Computed values

Calculations on L12 Ni3Mn in Pm-3m (under biaxial strain of -0.5% in the (111) plane) with PET-OMat-S (machine-learned potential) yield a mean atomic volume of 11.2 Å³/atom. In the lab, unstrained Ni3Mn (Pm-3m) shows a volume of 11.60 Å³/atom (diffraction).

Calculations on GdYPt2Pb2 in R3m with LAK (remark: doubtful: it includes the strain energy of another functional's geometry) yield a formation enthalpy of -0.83 eV/atom.

With vdW-DF-cx, we obtain for CdZnGa4O8 in F-43m a theoretical min. direct gap of 1.961 eV.

With GGA-PBEsol, we obtain for LuLaO3 in P3m1 (under biaxial strain of +1.5% in the (0001) plane) a lowest optical-branch frequency at the BZ center (negative for an imaginary mode) of 99.27 cm^-1 and an orientationally averaged electronic relative permittivity εr,∞ of 4.615.

Calculations on SnSi2C3 in I-4m2 with PET-OMat-S (machine-learned potential) yield a lowest optical-branch frequency at the BZ center (negative for an imaginary mode) of 182.2 cm^-1.

Calculations on BiSbTe3 in R3m (+1.5% uniaxial strain along [11-20], other dimensions held) with PBE+D3(BJ) yield an energy relative to the unstrained structure of 1.743 meV atom⁻¹ and a uniaxial stress σ (positive in tension) of 1.127 GPa.

Calculations on an atomically thin sheet of NbSe2 (strained -1.2% along both in-plane axes) with PET-MAD-S 1.6 (machine-learned potential) (remark: without LO-TO splitting) yield a highest Γ-point phonon frequency of 279 cm^-1.

Calculations on GeSi3 in P-4m2 (+1.2% biaxial strain in the (100) plane) with GFN1-xTB (tight binding) yield an energy relative to the unstrained structure of 3.206 meV atom⁻¹ and a mean in-plane stress (negative in compression) of 1.868 GPa.

Calculations on Zr3HfCN3 in R3m (under biaxial strain of -1.2% in the (0001) plane) with GGA-PBE yield a cell parameter a of 3.221 angstrom, a unit-cell parameter c of 32.28 angstrom, a calculated density of 8.696 g/cm^3, a mean nearest-neighbour distance of 2.272 angstrom, a shortest center-to-vertex distance in the N coordination polyhedron of 2.247 angstrom and a longest center-to-vertex distance in the N coordination polyhedron of 2.357 angstrom.

Calculations on ordered In0.5Al0.5N in P3m1 (+1.5% [1-100] uniaxial strain) with PBE+D3(BJ) yield an electron effective mass of 0.15 m_0.

Calculations on ordered W0.5Mo0.5O2 in P-6m2 (under biaxial strain of -3% in the (0001) plane) with optB88-vdW yield a hole conductivity effective mass (directional harmonic mean) of 0.543 m_0, an energy relative to the unstrained structure of 46.21 meV atom⁻¹ and a mean in-plane stress (negative in compression) of -22.73 GPa.

With GGA-PBE, we obtain for an atomically thin sheet of GaAgSSe (remark: doubtful) an E_vac − EF of 5.37 eV.